## orthorhombic Zr3SiO4 (Imm2)
DFT (PBE) results
formation energy: -2.15 eV/atom

## NaCl-type AgI
GW (G0W0 from PBE) results
computed smallest direct gap: 3.261 eV
lab value: AgI (wurtzite, P63mc): band gap = 2.8 eV (300 K)

## trigonal ordered ZnS0.5Se0.5 (P3m1), (0001) plane strained biaxially by +3%, remaining dimensions unchanged
DFT (PBE) results
remark: without LO-TO splitting
ω_max(Γ): 269 cm-1

## ZrTiGe2 (R-3m)
DFT (PBE) results
density: 6.208 g/cm3
mean NN distance: 2.641 Å
a: 3.815 Å
cell parameter along the c axis: 18.10 Å
smallest separation between any titanium atom and another atom: 2.610 Å

## monoclinic tungsten titanium molybdenum silicide (W3Ti4MoSi8) (Pm), (010) plane strained biaxially by +1.6%, remaining dimensions unchanged
SevenNet-l3i5 (machine-learned potential) results
strain energy per atom: 9.823 meV atom⁻¹
mean in-plane stress (negative in compression): 6.480 GPa

## orthorhombic Ti-Mo-Co compound Ti3MoCo2 (Fmm2), +3% strain applied along the [100] axis
DFT (PBE) results
average transverse strain: -0.807 %

## rhombohedral PbSi5N8 (R-3m), under biaxial strain of +1.5% in the (0001) plane
DFT (r2SCAN) results
ε(0): 16.3

## trigonal titanium tantalum nitride (TiTaN2) (P3m1), under biaxial strain of +2.4% in the (0001) plane
DFT (r2SCAN) results
a: 3.262 Å
cell parameter along the c axis: 5.587 Å
density: 8.286 g/cm3
mean NN distance: 1.982 Å
shortest center-to-vertex distance in the Ta coordination polyhedron: 2.015 Å
maximum first-shell Ta–neighbour separation r_max: 2.121 Å

## rhombohedral lithium tantalum niobium oxide (Li2TaNbO6) (R-3), under biaxial strain of -3% in the (11-20) plane
PET-MAD-S 1.6 (machine-learned potential) results
volume: 10.1 A^3/atom

## trigonal Zn5Mg3S7Se (P3m1)
PET-OMat-S (machine-learned potential) results
volume: 21.7 A^3/atom

## cubic scandium nitride (ScN) (F-43m), in the unit cell of InN
DFT (PBEsol) results
bulk modulus: 106 GPa
lab value: ScN (Fm-3m): bulk modulus = 221 GPa (powder, synchrotron XRD in a diamond anvil cell to 53.9 GPa)

## rhombohedral Ru-Co-Ni-Al compound RuCoNi2Al4 (R-3m), (0001) plane strained biaxially by +1.6%, remaining dimensions unchanged
revPBE results
density of states within about 0.2 eV of the Fermi energy: 0.434 states/eV per atom
electron spin polarization in an energy window around E_F: 12.78 %
largest atomic spin magnetic moment: 0.846 μB

## TiNbSi4 (F222), -1.5% uniaxial strain along [001]
DFT (PBEsol) results
maximum first-shell Nb–neighbour separation r_max: 2.794 Å
average transverse strain: 0.269 %

## tetragonal Zn-In compound ZnIn2 (I4/mcm), +0.8% strain applied along the [001] axis
DFT (PBE) results
a: 7.016 Å
cell parameter along the c axis: 5.621 Å
density: 7.081 g/cm3
mean NN distance: 2.936 Å
shortest center-to-vertex distance in the In coordination polyhedron: 2.998 Å
maximum first-shell In–neighbour separation r_max: 3.746 Å

## tetragonal strontium hafnium tin oxide (Sr3HfSn2O9) (P4/mmm)
DFT (PBEsol) results
computed smallest direct gap: 2.317 eV

## orthorhombic Pd-Fe compound PdFe2 (Fmmm)
DFT (PBEsol) results
density of states within about 0.2 eV of the Fermi energy: 0.864 states/eV per atom
mean Fermi velocity ⟨v_F⟩: 3.368 10⁵ m/s
electron spin polarization in an energy window around E_F: -60.72 %
largest atomic spin magnetic moment: 2.856 μB

## IrPd2Au3 (C2/m), -2.4% biaxial strain in the (100) plane
DFT (PBEsol) results
maximum first-shell Au–neighbour separation r_max: 2.937 Å
strain component in the direction normal to (100): 3.422 %

## monoclinic TiHfSe3Te (P21/m)
revPBE results
computed VBM–CBM gap: 0.00 eV

## monoclinic platinum cobalt nickel silicide (PtCoNi2Si4) (Pm), -1.6% strain applied along the [010] axis
PET-OMAD-S (machine-learned potential) results
strain energy per atom: 0.700 meV atom⁻¹
tension-positive uniaxial stress: -1.097 GPa

## cubic ordered Al0.25Ga0.75P (P-43m)
PBE+D3(BJ) results
volume: 20.6 A^3/atom

## monoclinic gallium aluminum oxide (GaAlO3) (Cc)
BLYP results
formation energy: -2.53 eV/atom

## 8H-SiC (P63mc), +1.6% biaxial strain in the (0001) plane
GLLB-SC results
direction-averaged hole mass m_h (harmonic mean): 0.514 mₑ
lab value: unstrained SiC (α, hexagonal, P63mc): hole mass = 1 m_e

## cubic aluminum nitride (AlN) (F-43m), under biaxial strain of -1.6% in the (110) plane
GW (G0W0 from PBE) results
computed smallest direct gap: 5.731 eV
lab value: AlN (F-43m): smallest direct gap = 5.93 eV (film, spectroscopic ellipsometry)

## layered NbLiO2, under biaxial strain of +1% in the (0001) plane
DFT-LDA results
direction-averaged hole mass m_h (harmonic mean): 0.605 mₑ

## monoclinic MgGeO3 (C2/m)
DFT (PBEsol) results
volume: 10.9 A^3/atom
lab value: MgGeO3 (C2/c): volume = 10.88 Å³/atom (293 K, diffraction)

## L10 AuCu (P4/mmm)
MS2 results
density of states within about 0.2 eV of the Fermi energy: 0.282 states/eV per atom
mean Fermi velocity ⟨v_F⟩: 9.568 10⁵ m/s

## tetragonal magnesium lead tin oxide (MgPbSn2O6) (P4/mmm)
DFT (PBEsol) results
density: 7.164 g/cm3
mean NN distance: 2.169 Å
a: 4.032 Å
cell parameter along the c axis: 8.054 Å
⟨d⟩ from the Mg site to its 12 NNs: 2.803 Å

## BaSe2 (I4/mmm)
DFT (PBEsol) results
remark: doubtful: it relaxed to a cell whose proportions differ from the given one's by over 8%
direction-averaged hole mass m_h (harmonic mean): 0.721 mₑ

## trigonal yttrium scandium oxide (Y3ScO6) (P3m1)
DFT (PBEsol) results
direction-averaged hole mass m_h (harmonic mean): 0.952 mₑ

## monoclinic GeSi2N4 (P21/m), +1.6% strain applied along the [010] axis
DFT (PBEsol) results
maximum first-shell N–neighbour separation r_max: 1.852 Å
average transverse strain: -0.313 %

## ScBiAl2O6 (R3), +1.6% uniaxial strain along [1-100], other dimensions held
DFT (PBE) results
strain energy per atom: 2.445 meV atom⁻¹
tension-positive uniaxial stress: 4.968 GPa

## tetragonal Sr2SO (P4/mmm)
DFT (PBEsol) results
computed VBM–CBM gap: 2.10 eV